Simulation summary

1. polarite (Pd₂PbBi): r2SCAN mass density 12.34 g/cc, energy relative to competing phases 14 meV per atom, cohesive energy 3.60 eV atom⁻¹, D(EF) 0.36 per eV per atom
2. CaNiIn4 [Cmcm]: r2SCAN cell volume per atom 22.4 Å^3/atom; vs measured: volume 22.13 Å³/atom (diffraction)
3. La2Y2N2S3 [C2/m]: PBE cell volume per atom 23.4 Å^3/atom
4. monoclinic Li₅CuBeO₃(O₂)₄ [Cm]: PBE ΔHf -1.12 eV atom⁻¹
5. orthorhombic LuAlSi [Cmcm]: PBE ΔHf -0.58 eV atom⁻¹
6. tetragonal Th₆PdGe₂ [I4/mcm]: r2SCAN net spin moment 0.00 μ_B/atom
7. cubic FeZrF₆ [Fm3̄m]: PBE ΔHf -3.06 eV atom⁻¹
8. tetragonal ThMnGe [P4/nmm]: r2SCAN with spin-orbit coupling in second variation orbital magnetic moment of the most magnetic atom (r2SCAN) -0.013 μB
9. trigonal BaSr₂MgSi₂O₈ [P3̄m1]: r2SCAN cell volume per atom 13.1 Å^3/atom
10. Li9SbAs2 [I4/mmm]: HSE06 with spin-orbit coupling theoretical band gap Eg 1.39 eV
11. monoclinic NaBePO₄ (sodium beryllium phosphate) [Cm]: HSE06 cell volume per atom 11.5 Å^3/atom; vs measured: NaBePO4 (P21/c): volume 10.74 Å³/atom (diffraction)
12. hexagonal Sr₂La₃Sb₃As [P6₃/mcm]: r2SCAN largest site-resolved magnetic moment 0.07 μB, μ_0M_s 0.03 T, magnitude of the spin polarisation of the Fermi-level density of states 62 %, FM stabilisation energy against the most favourable competing order 4.1 meV per magnetic atom
13. EuRuSi [P4/nmm]: r2SCAN B0 67 GPa
14. monoclinic PbSnMo₂S₆ [Pc]: r2SCAN net spin moment 0.00 μ_B/atom
15. Mo3Re2C4 [R3m]: r2SCAN ΔHf -0.08 eV atom⁻¹
16. cubic Zr₂IrCu [Fm3̄m]: r2SCAN cell volume per atom 17.6 Å^3/atom
17. trigonal Hf₂CO₂ [P3̄m1]: r2SCAN+rVV10 net spin moment 0.00 μ_B/atom
18. monoclinic LuThPt₂ [C2/m]: r2SCAN mass density 14.57 g/cc, energy relative to competing phases -8 meV per atom, cohesive energy 6.76 eV atom⁻¹, D(EF) 0.62 per eV per atom
19. monoclinic Hf₂Zr₃N₆ [C2/m]: r2SCAN cell volume per atom 12.7 Å^3/atom
20. rhombohedral Ba₃Er₄O₉ [R32]: r2SCAN mass density 7.68 g/cc, energy relative to competing phases 9 meV per atom
21. monoclinic LaCBr [C2/m]: r2SCAN+rVV10 ΔHf -1.32 eV atom⁻¹
22. cubic K₃NbSe₄ [I4̄3m]: r2SCAN+rVV10 theoretical band gap Eg 1.94 eV
23. tetragonal Sr₄As₂O [I4/mmm]: HSE06 ΔHf -1.72 eV atom⁻¹
24. monoclinic Sn₃S₁₃ [Cm]: r2SCAN+rVV10 cell volume per atom 24.4 Å^3/atom
25. Co7Al [Fm-3m]: r2SCAN cell volume per atom 11.1 Å^3/atom
26. tetragonal FeCo₂Be [P4/mmm]: r2SCAN net spin moment 0.00 μ_B/atom
27. orthorhombic Pd₃P [Pnma]: PBE net spin moment 0.00 μ_B/atom
28. AgVCl6 [Fddd]: r2SCAN+rVV10 largest site-resolved magnetic moment 0.97 μB, μ_0M_s 0.00 T, FM stabilisation energy against the most favourable competing order -31 meV per magnetic atom
29. Ba3FeO5 [I4/mcm]: r2SCAN mass density 5.86 g/cc, cohesive energy 5.28 eV atom⁻¹
30. monoclinic K₂FeF₅ [C2/m]: PBE ΔHf -2.57 eV atom⁻¹
31. TbLuCF2 [P3m1]: PBEsol (remark: 4f levels left out) theoretical band gap Eg 1.04 eV
32. rhombohedral Cu₃CrF₁₂ [R3̄]: r2SCAN+U net spin moment 0.00 μ_B/atom